Calculations on monoclinic ordered CdSnAs0.5P1.5 in C2 with r2SCAN yield a formation energy per atom of -0.18 eV atom⁻¹.

Calculations on monoclinic BaSi(PO4)2 in C2/m with r2SCAN0 yield a formation energy per atom of -2.91 eV atom⁻¹.

Calculations on tetragonal YIr3P in I4mm with r2SCAN yield a formation energy per atom of -0.88 eV atom⁻¹.

With HSE06, we obtain for diamond cubic Si in Fd-3m a formation energy per atom of 0.00 eV atom⁻¹.

Calculations on orthorhombic PrMoN2 in Pnma with r2SCAN yield a formation energy per atom of -1.06 eV atom⁻¹.

With r2SCAN, we obtain for rhombohedral Rb2BaOsO6 in R-3 a formation energy per atom of -1.79 eV atom⁻¹.

With r2SCAN, we obtain for MgZr3 in Cmcm a formation energy per atom of 0.10 eV atom⁻¹.

Calculations on CaCu3Ga2 in P6/mmm with r2SCAN yield a formation energy per atom of -0.28 eV atom⁻¹.

Calculations on Mg7Ag2 in P-3m1 with r2SCAN yield a formation energy per atom of -0.08 eV atom⁻¹.

With r2SCAN, we obtain for monoclinic Hf5TiC6 in C2/m a formation energy per atom of -1.04 eV atom⁻¹.

With r2SCAN+rVV10, we obtain for orthorhombic Ba5Sb2O2 in Ima2 a formation energy per atom of -2.00 eV atom⁻¹.

With r2SCAN, we obtain for orthorhombic Mn3Al2B2 in Cmmm a formation energy per atom of -0.35 eV atom⁻¹.

Calculations on orthorhombic SrZnSb2 in Pnma with r2SCAN+rVV10 yield a formation energy per atom of -0.69 eV atom⁻¹.

Calculations on Al(IO3)3 in P63 with r2SCAN yield a formation energy per atom of -0.86 eV atom⁻¹.

With rev-vdW-DF2, we obtain for 2H-TaS2 in P63/mmc a formation energy per atom of -1.12 eV atom⁻¹. In the lab, it shows a formation enthalpy of -354 kJ/mol (powder, Kubaschewski's thermochemical tables).

Calculations on orthorhombic Zr4N in Cmce with r2SCAN yield a formation energy per atom of -0.83 eV atom⁻¹.

With r2SCAN+U, we obtain for tetragonal Mg3MnO4 in I4/mmm a formation energy per atom of -2.75 eV atom⁻¹.

With r2SCAN+U, we obtain for NiGeTeO6 in P-31c a formation energy per atom of -1.43 eV atom⁻¹.

Calculations on MnGa2O4 in Fd-3m with r2SCAN+U yield a formation energy per atom of -2.17 eV atom⁻¹.

Calculations on SbO(AsO4) in P212121 with r2SCAN yield a formation energy per atom of -1.39 eV atom⁻¹.

With r2SCAN, we obtain for orthorhombic Y2NiGaGe5 in Amm2 a formation energy per atom of -0.55 eV atom⁻¹.

With r2SCAN, we obtain for cubic Ta6Co16Ge7 in Fm-3m a formation energy per atom of -0.21 eV atom⁻¹.

With r2SCAN, we obtain for Sn8Te7Se in R3m a formation energy per atom of -0.28 eV atom⁻¹.

Calculations on orthorhombic Y3As2Se in Immm with r2SCAN yield a formation energy per atom of -1.95 eV atom⁻¹.